LaBC7 [No. 63] was studied in DFT (r2SCAN), where its V/N equals 11.7 Å3/atom. CsPtCuC4 [No. 67] was studied in r2SCAN+rVV10, where its V/N equals 18.7 Å3/atom. W2AlB2 [No. 65] was studied in DFT (r2SCAN), where its V/N equals 11.1 Å3/atom. Within r2SCANh, Lu15CuTi7WO40 [P1] is found to have a V/N of 13.9 Å3/atom. Within r2SCAN+rVV10, K47Mg8Cd2I63 [No. 25] is found to have a V/N of 44.6 Å3/atom. Within r2SCAN+rVV10, Ca7AgCu6O12Cl4 [No. 38] is found to have a V/N of 13.4 Å3/atom. Within DFT (r2SCAN), BaThCuZnSi2 [No. 11] is found to have a V/N of 23.3 Å3/atom. Within r2SCAN+rVV10, Ga2SeS2 [No. 164] is found to have a V/N of 21.5 Å3/atom. Within DFT (r2SCAN), Ca3Al2Te2O12 [No. 1] is found to have a V/N of 11.2 Å3/atom. Within DFT (r2SCAN), Cu3Ta4O12 [No. 155] is found to have a V/N of 11.5 Å3/atom. Within r2SCAN+rVV10, CuGaCl4 [No. 112] is found to have a V/N of 23.6 Å3/atom. Experimentally, it has a volume of 24.90 Å³/atom (288 K, diffraction). Within r2SCAN+rVV10, ZnIn3P4 [P-43m] is found to have a V/N of 23.9 Å3/atom. Within DFT (r2SCAN), RbKBiNbO6 [Pc] is found to have a V/N of 14.1 Å3/atom. Within DFT (r2SCAN), Pt3ZnGa2 [No. 123] is found to have a V/N of 14.6 Å3/atom. Sc4NbC4I [R-3m] was studied in DFT (r2SCAN), where its V/N equals 14.7 Å3/atom. Within DFT (r2SCAN), PbHfO4 [No. 13] is found to have a V/N of 13.0 Å3/atom. Li7CuSi4O12 [No. 1] was studied in DFT (r2SCAN), where its V/N equals 10.0 Å3/atom. HgZn15Ga2Al2S16Cl12 [No. 81] was studied in r2SCAN+rVV10, where its V/N equals 21.7 Å3/atom. Bi11PtTa3MoO28 [No. 1] was studied in DFT (r2SCAN), where its V/N equals 14.8 Å3/atom. RbTi5O8 [Pm] was studied in DFT (r2SCAN), where its V/N equals 12.6 Å3/atom. Na2BaCu4O8 [No. 71] was studied in DFT (r2SCAN), where its V/N equals 14.6 Å3/atom. Cu3MoAsSe3 [No. 160] was studied in DFT (r2SCAN), where its V/N equals 21.8 Å3/atom. Within DFT (r2SCAN), NaGe2 [No. 12] is found to have a V/N of 23.7 Å3/atom. Within DFT (r2SCAN), Sm2BiSb [P63mc] (no spin) is found to have a V/N of 32.5 Å3/atom. Ni8IrAl8Si2 [No. 160] was studied in DFT (r2SCAN), where its V/N equals 12.2 Å3/atom. Within DFT (r2SCAN), Tl2CeO3 [C2/m] is found to have a V/N of 18.7 Å3/atom. Within DFT (r2SCAN), Gd5Pb3 [No. 193] is found to have a V/N of 30.6 Å3/atom. Hf15Ti7WMoO48 [No. 35] was studied in r2SCANh, where its V/N equals 11.8 Å3/atom. Within DFT (r2SCAN), Ba3PaTa5O18 [No. 150] is found to have a V/N of 16.2 Å3/atom. Within DFT (r2SCAN), ScNi4Si [No. 66] is found to have a V/N of 12.5 Å3/atom. Within DFT (r2SCAN), LiFe3Rh4 [No. 229] is found to have a V/N of 13.1 Å3/atom. Within optB86b-vdW, AgSb16F47 [No. 1] (no spin) is found to have a V/N of 16.4 Å3/atom.